First-principles data

## Hf<sub>6</sub>Hg<sub>2</sub>Se (P-62m)
r2SCAN results
formation energy from the elements: -0.32 eV per atom

## Cs<sub>3</sub>TaSe<sub>4</sub> (I-43m)
HSEsol results
net magnetic moment μ: 0.00 μB per atom

## Zr<sub>3</sub>ZnN (Cmcm)
r2SCAN results
average volume per atom: 17.1 Å^3/atom

## Cu2ZnO4 (I41/a)
r2SCAN results
net magnetic moment μ: 0.00 μB per atom

## double half-Heusler Ti<sub>2</sub>FeNiSb<sub>2</sub> (I-42d)
r2SCAN results
calculated band gap: 0.76 eV

## NiFeO(PO<sub>4</sub>) (C2/c)
r2SCANh results
energy gap at the r²SCANh level: 2.51 eV
difference between the direct and fundamental band gaps (r2SCANh): 0.00 eV

## Cr<sub>3</sub>O<sub>8</sub> (P-1), element: Li
PBE+U results
mean binding energy of lithium in the interstices: 4.50 eV per atom
mean lithium intercalation potential: 4.50 V
ΔV/V<sub>0</sub> on Li insertion: -15.9 %

## Ba2Gd2Sn3Te8 (P2)
r2SCAN+rVV10 results
average volume per atom: 36.3 Å^3/atom

## La<sub>2</sub>Co<sub>4</sub>SnGe<sub>3</sub> (P4mm)
r2SCAN results
calculated band gap: 0.00 eV

## MgMnF<sub>4</sub> (I4<sub>1</sub>md)
r2SCAN+U+rVV10 results
average volume per atom: 11.9 Å^3/atom

## Pr<sub>6</sub>Fe<sub>13</sub>Cu (I4/mcm)
r2SCAN results
theoretical density: 7.17 g/cm3
formation energy with respect to competing phases: 53 meV/atom
density of states at the Fermi level: 0.81 per eV per atom

## KNiFeF<sub>6</sub> (P4mm)
r2SCAN+U fit to orders results
spin-wave bandwidth (total-energy mapping method): 65 meV
Weiss constant from a fit to ordered spin states: -444 K
spin-wave speed c from a spin model fitted to the energies of magnetic orderings: 19.9 km/s
mean-field Néel temperature T_N from energy mapping: 432 K

## Ca3(CN2)Te2 (C2/m)
r2SCAN results
r2SCAN electronic dielectric constant: 4.89

## Tl2GeTe3 (P21/c)
r2SCAN+rVV10 results
average volume per atom: 32.4 Å^3/atom

## Rb<sub>2</sub>MgCdH<sub>6</sub> (Fm-3m)
HSE06 results
calculated band gap: 1.41 eV

## LaAuO2(SeO4) (P2/c)
r2SCAN+rVV10 results
calculated band gap: 2.11 eV

## CH<sub>3</sub>SCl<sub>3</sub> (P-1)
r2SCAN+D4 results
net magnetic moment μ: 0.00 μB per atom

## Cr<sub>3</sub>F<sub>8</sub> (P2)
r2SCAN results
net magnetic moment μ: 0.36 μB per atom

## RbBrCl<sub>4</sub> (I4/mcm)
PBE results
formation energy from the elements: -0.70 eV per atom

## KLaSe2 (R-3m)
r2SCAN+rVV10 results
energy required to release solid Se: 3.80 eV per atom
relative mass loss Δm/m<sub>0</sub> for the first Se removal step: 11.8 %

## Na<sub>3</sub>Mn<sub>2</sub>O<sub>5</sub> (P-1)
r2SCAN+U results
formation energy from the elements: -1.95 eV per atom

## (POCl<sub>3</sub>)(Cl<sub>2</sub>)<sub>2</sub> (Cm)
r2SCAN+D4 results
calculated E<sub>g</sub>^dir: 3.02 eV

## NiRhH (P3m1)
r2SCAN results
max. atomic moment: 0.71 μB
magnetisation μ<sub>0M</sub>: 0.50 T
modulus of the electron spin polarization P(E<sub>F</sub>): 52 %
energy of the lowest non-ferromagnetic order relative to the ferromagnetic state: 24.2 meV per magnetic atom

## ScMgAu (P-62m)
r2SCAN results
theoretical density: 7.34 g/cm3
formation energy with respect to competing phases: -23 meV/atom
cohesion energy: 3.70 eV per atom
density of states at the Fermi level: 0.79 per eV per atom

## IrTeCl (R3m)
r2SCAN+D4 results
average volume per atom: 24.3 Å^3/atom

## SrCa<sub>2</sub>Cl<sub>6</sub> (Immm)
r2SCAN+rVV10 results
theoretical density: 2.73 g/cm3
formation energy with respect to competing phases: 36 meV/atom
cohesion energy: 4.40 eV per atom

## TlOH (P3m1)
rev-vdW-DF2 results
average volume per atom: 18.5 Å^3/atom

## Cs<sub>2</sub>RbHgF<sub>5</sub> (Pmc2<sub>1</sub>)
HSE06 results
calculated band gap: 3.62 eV

## CaAs (P-62m)
PBE results
net magnetic moment μ: 0.00 μB per atom

## NaCrSe<sub>2</sub> (Fd-3m)
r2SCAN results
average volume per atom: 20.4 Å^3/atom
lab value: NaCrSe2 (R-3m): volume = 20.34 Å³/atom (4 K, diffraction)

## TlScTe<sub>2</sub> (R-3m)
r2SCAN results
formation energy from the elements: -1.09 eV per atom

## Na<sub>5</sub>GaO<sub>4</sub> (P4<sub>2</sub>mc)
r2SCAN results
formation energy from the elements: -1.66 eV per atom